{"compound": "NaLaCuWO6", "space_group": "#11", "method": "HSE06", "net magnetic moment μ [μB per atom]": 0.00}
{"compound": "Ge2SiO6", "space_group": "#62", "system": "(100) surface plane, against: GaAs", "method": "HSE06, as a correction to r²SCAN+rVV10", "remark": "about 0.5 eV less on a face of like energy", "IP_HSE06 [eV]": 9.79, "E_vac − E_C (HSE06) [eV]": 4.36}
{"compound": "Bi2O3", "space_group": "P63mc", "system": "no spin", "method": "r2SCAN", "crystallographic density D_x [g/cm³]": 10.15, "cohesive energy of the solid [eV/atom]": 3.85, "expt.": "Bi2O3 (P21/c): cohesive energy 1735.6 kJ/mol (298 K, standard enthalpy of atomisation); Bi2O3 (monoclinic, P21/c): density 9200 kg/m³"}
{"compound": "Co2Ga3", "space_group": "P-3m1", "method": "r2SCAN", "remark": "the magnetic order is undecided", "net magnetic moment μ [μB per atom]": 0.26}
{"compound": "Pb4O3Br2", "space_group": "#68", "method": "HSE06+D3", "calculated E_g [eV]": 2.24}
{"compound": "HfMn2N", "space_group": "#129", "method": "r2SCAN", "crystallographic density D_x [g/cm³]": 9.73, "energy relative to the most stable decomposition products [meV atom⁻¹]": 50, "cohesive energy of the solid [eV/atom]": 5.34, "density of states at the Fermi energy [per eV per atom]": 0.49}
{"compound": "Pd4Pt4Bi", "space_group": "#139", "system": "(301) surface plane", "method": "r²SCAN+rVV10", "surface energy σ [J m-2]": 1.70}
{"compound": "Ca3TeO6", "space_group": "R-3", "method": "r²SCAN+rVV10", "heat of formation [eV/atom]": -2.69}
{"compound": "SrGaPO", "space_group": "#160", "method": "r²SCAN+rVV10", "heat of formation [eV/atom]": -1.81}
{"compound": "VW2Ni4Pt2", "space_group": "#71", "system": "neutral vacant Ni site (Va(Ni))", "method": "r2SCAN", "M_tot(with vacancy) − M_tot(pristine) [Bohr magnetons]": 0.00}
{"compound": "Hf11Nb5N16", "space_group": "#107", "system": "no spin", "method": "r2SCAN", "average volume per atom [Å³ per atom]": 11.4}
{"compound": "BaLaTi2O5N", "space_group": "#26", "method": "HSE06", "calculated direct band gap [eV]": 2.53, "calculated band gap including spin-orbit coupling [eV]": 2.50, "crystallographic density D_x [g/cm³]": 6.24, "energy relative to the most stable decomposition products [meV atom⁻¹]": 36}
{"compound": "Ti3Mo2Tc2", "space_group": "#166", "method": "the RPA on formation and cohesion (on r²SCAN's orbitals)", "remark": "from hcp Ti", "formation energy in the random phase approximation [eV/atom]": -0.36}
{"compound": "KNbTe2", "space_group": "R3m", "system": "(11-20) surface", "method": "r²SCAN+rVV10", "surface energy σ [J m-2]": 0.48}
{"compound": "δ-Ni2Al3", "system": "(01-11) surface plane, no spin", "method": "r2SCAN", "WF [eV]": 4.42}
{"compound": "BiSnSe3", "space_group": "#11", "method": "r²SCAN+rVV10", "K_0 [GPa]": 37}
{"compound": "Mg3Hf4TiN8", "space_group": "#115", "method": "revTPSS", "average volume per atom [Å³ per atom]": 10.9}
{"compound": "La2Cu3O6", "space_group": "#65", "method": "r²SCAN+U+rVV10", "heat of formation [eV/atom]": -2.05}
{"compound": "Rb2Ca3Bi2O9", "space_group": "R32", "method": "r²SCAN0", "heat of formation [eV/atom]": -1.96}
{"compound": "Rb3GdSc2O6", "space_group": "P6322", "method": "HSE06", "calculated direct band gap [eV]": 4.96, "calculated band gap including spin-orbit coupling [eV]": 4.93}
{"compound": "Cu2WO4", "space_group": "C2/c", "method": "r²SCAN+U+rVV10", "average volume per atom [Å³ per atom]": 12.1, "expt.": "Cu2WO4 (P1): volume 12.58 Å³/atom (diffraction)"}
{"compound": "GeSeS", "space_group": "#14", "method": "r²SCAN+D4", "modulus of rigidity (G) [GPa]": 7, "E-modulus [GPa]": 19}
{"compound": "KGa2Ge", "space_group": "P4/nmm", "method": "r²SCAN+rVV10", "net magnetic moment μ [μB per atom]": 0.00}
{"compound": "Cu6PtTe6", "space_group": "#162", "method": "HSE06", "calculated E_g [eV]": 0.00}
{"compound": "PbS (lead monosulfide)", "space_group": "#130", "method": "r²SCAN+rVV10", "net magnetic moment μ [μB per atom]": 0.00}
{"compound": "GdGaO3", "space_group": "Pnma", "method": "r2SCAN", "heat of formation [eV/atom]": -2.94}
{"compound": "TbZrB4", "space_group": "#191", "method": "r²SCAN+rVV10", "remark": "4f moments left out", "net magnetic moment μ [μB per atom]": 0.00}
{"compound": "CaAuSb", "space_group": "#186", "method": "r2SCAN", "crystallographic density D_x [g/cm³]": 7.91, "energy relative to the most stable decomposition products [meV atom⁻¹]": -105, "cohesive energy of the solid [eV/atom]": 3.61, "density of states at the Fermi energy [per eV per atom]": 0.02}
{"compound": "rutile ruthenia", "method": "r2SCAN", "net magnetic moment μ [μB per atom]": 0.00}
{"compound": "Sc10C4O7", "space_group": "#2", "method": "r2SCAN", "crystallographic density D_x [g/cm³]": 3.96, "energy relative to the most stable decomposition products [meV atom⁻¹]": 38, "cohesive energy of the solid [eV/atom]": 6.83}
{"compound": "Ba12Sr4Ca7Mo8O45(BO3)", "space_group": "#8", "method": "HSE06", "remark": "the magnetic order is undecided", "largest atom-resolved magnetic moment [Bohr magnetons]": 0.23, "saturation magnetic polarisation J_s [T]": 0.01}
{"compound": "Bi4Fe8O19", "space_group": "P2/m", "method": "r²SCAN+U", "modulus of rigidity (G) [GPa]": 50, "E-modulus [GPa]": 128}